DFT results

| crystal | space group | case | functional | remark | result | expt. |
|---|---|---|---|---|---|---|
| quartz (silica) | P3221, no. 154 | P-on-Si substitution next to a C-on-O substitution, charge +1, spin 1, about C1 symmetry, nucleus: Si with 3 O at 1.60 to 1.61 Å and 1 C at 1.82 Å, 1.82 Å from the atom with the most spin | DD-PBE0 on HSE06 geometries | - | net spin on the atom (in its Voronoi cell) 0.016 electrons | - |
| P in place of one Si atom in the top plane of the Mo/Si-terminated tetragonal MoSi2(110) surface | - | - | RPBE on rescaled rev-vdW-DF2 geometries | the same calculation in rev-vdW-DF2 missed its lab check on pure metals | substitution energy (P taken from gaseous PH3 minus 3/2 H2, Si returned to solid Si) 0.02 eV; segregation energy (from the like site 4.5 Å deep, negative if this site is favored) -0.31 eV | - |
| CH adlayer on the N-terminated ε-TaN(10-11) surface | - | 1.12 nm² cell | rev-vdW-DF2 | - | work function (0.9 per nm²) 4.27 eV; mean Bader charge per adsorbate (0.9 per nm²) -1.19 e; work function (3.6 per nm²) 4.28 eV; mean Bader charge per adsorbate (3.6 per nm²) -1.18 e; work function (4.5 per nm²) 4.30 eV; mean Bader charge per adsorbate (4.5 per nm²) -0.96 e | - |
| gas-phase reaction B(NCO)3 → B(NCO)2 + NCO | - | - | a collision-limit estimate on r2SCAN-D4//PBE0-D3(BJ) | not checked against measurements | log10 of an upper bound on the high-pressure rate constant in s⁻¹ (200 °C) -38.5; log10 of an upper bound on the high-pressure rate constant in s⁻¹ (300 °C) -28.4; log10 of an upper bound on the high-pressure rate constant in s⁻¹ (400 °C) -21.3 | - |
| In-Ga-Zn oxide (amorphous, 2:1:2 metal atomic ratio) | - | In atom (neighbours O at 2.14, 2.15, 2.17, 2.24 and 2.27 Å; nearest metal Zn at 3.13 Å; 4.27 Å from the defect) at interstitial H (charge 0; as H on metal; nearest metals Zn at 1.7 Å, Ga at 3.0 Å, Zn at 3.4 Å, In at 3.4 Å and In at 3.5 Å) | LAK on r2SCAN geometries | a learned potential made the glass; the structure isn't a minimum in HSE06; this form is never the stable one in HSE06 | net s spin on the atom (in its PAW sphere) -0.001 electrons; net p spin on the atom (in its PAW sphere) 0.000 electrons; net d spin on the atom (in its PAW sphere) 0.001 electrons | - |
| gas-phase dissociation NMe2Pr⁺ → (CH3)2NCHCH2CH3 + H⁺ | - | parent molecule: N,N-dimethylpropylamine | ωB97M-V//ωB97X-D3(BJ) | not checked against measurements | dissociation energy at 0 K 9.78 eV | - |
| wurtzite-structure AlN containing 4.17 at.% beryllium and 4.17 at.% germanium relative to total cations | - | stress-free, one quasi-random Al44Be2Ge2N48 cell | r2SCAN+rVV10 | - | mean Bader charge of Al 2.50 e; mean Bader charge of Be 1.73 e; mean Bader charge of Ge 2.07 e; mean Bader charge of N -2.45 e | - |
| H-terminated Si(001)-(2×1) under +1.5% biaxial strain | - | reaction Si3H8(g) + H* → SiH3* + Si2H6(g) (exchange with a surface group; the molecule's Si atom gives one of its own H atoms to the leaving group, and takes the surface's) at a surface Si atom, 2.44 nm² cell | rev-vdW-DF2//r2SCAN+rVV10 | not checked against measurements | adsorption energy before reaction (negative if bound) -0.47 eV; reaction energy (from the separated reactants to the separated products) -0.26 eV; reaction energy (from the separated reactants to the adsorbed products, before desorption) -0.51 eV; desorption energy of the gaseous product 0.25 eV | - |
| BaSn | Cmcm, no. 63 | axes c < a < b | DFT-PBEsol | - | lattice constant a 5.262 Å; lattice constant b 12.506 Å; lattice constant c 4.631 Å | a = 5.31, b = 12.485, c = 4.65 Å (diffraction, on the paper's own axes) |
| α-aluminum fluoride | - | Mo-on-Al substitution | r2SCAN with HSE06 band edges | less sure for a partly filled d or f shell; an unsure finite-size correction; the carriers may be the host's own; a charge may not be stable; the host's gap may be too narrow | transition level above valence band (+3/+2) 0.79 eV; transition level below conduction band (+3/+2) 9.72 eV | - |
| TiAl3 | I4/mmm | Co migration by the vacancy mechanism, on Al's site, paired with a vacancy of Al | DFT-r2SCAN | - | Bader charge of Co (in the lowest state) -1.52 e; magnetic moment of Co (in the lowest state) 1.52 μB; relaxation volume (in the lowest state) -7.1 Å³; shortest Co-Al distance (in the lowest state) 2.61 Å; shortest Co-Ti distance (in the lowest state) 2.71 Å | - |
| ZrO2 in the tetragonal P42/nmc structure with Sc replacing 6.25% of the cations, charge-balanced by vacancies on 1.56% of the O sites | - | stress-free, one quasi-random Zr30Sc2O63 cell | DFT-HSE06 | not checked against measurements | calculated band gap (counting any defect levels) 5.62 eV | - |
| InGaZnO4 (amorphous, quench rate = 270 K/ps) | - | O atom (bonded to 2 In and 1 Ga; 2.74 Å from the defect) at an O vacancy holding one H (charge -1; as H on metal; the missing O was bonded to 2 In and 1 Ga; nearest metals In at 1.8 Å, Ga at 2.1 Å, In at 2.4 Å, In at 3.5 Å and Ga at 3.5 Å) | HSE06 on r2SCAN geometries | such values missed their lab check; a learned potential made the glass; it may ionize in a larger cell; metals trap two of the electrons, and in HSE06 such forms are almost never as stable as charge +1 | quadrupole coupling C_Q of ¹⁷O 3.47 MHz | - |
| perovskite SrTiO3 with 1 Sr for Ti and 1 O vacancy in 8 formula units | - | lowest arrangement found, stress-free, space group P1, pseudocubic axes a ≤ b ≤ c, single domain at 0 K and fixed strain | DFT (LDA) | the same calculation in r2SCAN+rVV10 missed its lab check; the field probably drives it into or near another form; the cell is polar, so this may be a frozen ferroelectric's response; omits the quantum motion that keeps real SrTiO3 non-polar | permittivity between fields of ±1 MV/cm (along b) 74.0; polarization induced by 1 MV/cm (along b, in the stiffer sense) 4.46 μC/cm²; energy density stored at 1 MV/cm (along b, in the stiffer sense) 2.10 J/cm³; polarization induced by 1 MV/cm (along b, in the softer sense) 8.47 μC/cm²; energy density stored at 1 MV/cm (along b, in the softer sense) 4.95 J/cm³ | - |
| the gas-phase dissociation Zr(CH2tBu)Cl3 → Zr(CH2tBu)Cl2 + Cl | - | - | PBE0-D3(BJ)//ωB97X-D3(BJ) | not checked against measurements | bond dissociation energy at 0 K 5.08 eV | - |
| OH-terminated β-Ga2O3(010) with 5.8 terminal OH/nm² plus 5.8 bridging OH/nm² | - | reaction O-H* + ZnMe2 → O-ZnMe* + CH4 (first ligand exchange), 1.37 nm² cell | ωB97M-V//r2SCAN+rVV10 | not checked against measurements | adsorption energy before reaction (negative if bound) -0.75 eV; reaction energy (from the separated reactants to the separated products) -1.99 eV; reaction energy (from the separated reactants to the adsorbed products, before desorption) -2.13 eV; desorption energy of the gaseous product 0.14 eV | - |